Simulation summary

Q: What does vdW-DF give for a (001) film of CsHg2GaSe4 (about 9 Å thick (on the ordered crystal's own axes), with Cd for the outermost Hg)?
A: The electron affinity is 3.6 eV.

Q: What does r²SCAN give for the (110) surface of Au3AgCu2 in P4/mmm (8.0 Å film)?
A: The work function is 4.8 eV.

Q: What does SevenNet-0 (machine-learned potential) give for monoclinic Bi1 F1 O3 S1 in P2_1/m, no. 11 (remark: without LO-TO splitting)?
A: The highest zone-center phonon is 881 cm⁻¹.

Task: estimate the LDA result for a bromine atom occupying a tellurium lattice site (site 1 of 4) in trigonal Sn5 Te7 in P-3m1, no. 164 (1 of 21 replaced).
Answer: substitution energy -1.2 eV

Q: What does r²SCAN give for an arsenic atom occupying a tellurium lattice site in monoclinic Bi2 Ge1 Te1 Y4 in P2/m, no. 10 (1 of 4 replaced)?
A: The density of states within about 0.4 eV of the Fermi level is 0.199 states/eV per atom.

Task: estimate the HSE06+D3(BJ) result for an arsenic atom occupying a sulfur lattice site (site 1 of 6) in trigonal ordered HfS1.5Se0.5 in P3m1, no. 156 (doped with 4.17% arsenic).
Answer: calculated widest gap near the Fermi level 1.164 eV and calculated gap between filled and empty levels 0.000 eV

Task: estimate the r²SCAN result for triclinic Cd2 Hg4 S1 Se5 in P1, no. 1.
Answer: density 6.981 g/cm³, mean distance to the nearest neighbour 2.622 Å, lattice constant a 7.507 Å, lattice constant b 7.508 Å, lattice constant c 7.519 Å and mean distance from Se to its 4 nearest neighbours 2.671 Å

Task: estimate the r²SCAN result for a neutral Y-on-In antisite in a sheet of YInI6 (32-atom cell).
Answer: ionization energy 6.8 eV

Task: estimate the BEEF-vdW result for monoclinic Mg1 Rh2 Si2 Y1 in C2/m, no. 12.
Answer: density of states within about 0.4 eV of the Fermi level 0.460 states/eV per atom

Q: What does GGA-PBEsol give for the (11-20) surface of Ru2Co3Ni in P3m1 (6.5 Å film)?
A: The mean distance to the nearest neighbour is 2.392 Å, the distance between the film's outermost nuclei is 5.178 Å and the shortest distance between two atoms is 2.323 Å.

Task: estimate the r²SCAN+SOC result for a neutral B interstitial in CaIn3 in P63/mmc (24-atom cell).
Answer: density of states within about 0.4 eV of the Fermi level 0.449 states/eV per atom

Q: What does r²SCAN give for Zr4ZnGa in I422?
A: The lattice constant a is 6.914 Å and the lattice constant c is 5.053 Å.

Q: What does rev-vdW-DF2 give for tetragonal Ir5 Ru4 V4 in I4/m, no. 87?
A: The calculated band gap is 0.0 eV.

Task: estimate the r²SCAN result for a neutral missing tungsten atom in tetragonal Ru3 Si2 W1 in P4/mmm, no. 123 (24-atom supercell).
Answer: mean outward shift of the defect site's first shell of neighbours -0.035 Å and largest shift of a host atom 0.112 Å

Task: estimate the HSE06+D3(BJ) result for a 2D form of monoclinic As1 P1 in C2/m, no. 12 (1-layer) (remark: doubtful: it includes the strain energy of another functional's geometry).
Answer: formation energy 0.3 eV per atom

Experiment gives BiSeI (Pnma) a volume of 32.34 Å³/atom (293 K, diffraction).
Q: What does r²SCAN+D3(BJ) give for BiSeI in P21/m?
A: The volume is 36 Å³ per atom.

Task: estimate the r²SCAN result for F substituting for O (site 1 of 4) in K2PbO2 in P-1 (1 in 16).
Answer: substitution energy -1.2 eV

Q: What does vdW-DF give for a manganese atom occupying a chromium lattice site in monoclinic Cr1 H1 O2 in Pc, no. 7 (1 of 12 replaced)?
A: The net spin moment of the cell is 1 μB and the largest spin moment on one atom is 3.534 μB.

Q: What does r²SCAN give for tetragonal Ag1 Be1 Na1 Se4 Sn1 in I-4, no. 82?
A: The formation energy is -0.6 eV per atom.

Task: estimate the HSE12 result for a (100)-oriented surface of monoclinic Al6 As1 Sb5 in C2, no. 5 (19.3 Å thick layer).
Answer: electron affinity 4.0 eV

Task: estimate the EAM (force field) result for TiW5PtAl in Pmm2.
Answer: shear modulus (Hill average) 105.1 GPa, Young's modulus (Hill average) 277.6 GPa, highest zone-centre vibration of the computed cell 395.2 cm⁻¹, Poisson's ratio (Hill average) 0.321, longitudinal speed of sound in a polycrystal 5.213 km/s and transverse speed of sound in a polycrystal 2.679 km/s

Measurements on B4 Y1 (phase not stated) find a work function of 3.45 eV (1890 K, effective work function, approximate, thermionic emission).
Task: estimate the HSE06 result for a (101)-oriented surface of tetragonal B4 Y1 in P4/mbm, no. 127 (5.2 Å thick layer).
Answer: work function 4.0 eV

Task: estimate the OFR2 result for an iron atom occupying a molybdenum lattice site in monoclinic Mo1 Ta2 in C2/m, no. 12 (1 of 12 replaced).
Answer: density of states within about 0.4 eV of the Fermi level 0.817 states/eV per atom

Q: What does r²SCAN give for a (001)-oriented surface of monoclinic Ni5 Pd2 Pt2 in C2/m, no. 12 (11.0 Å thick layer)?
A: The surface energy is 1.8 J/m².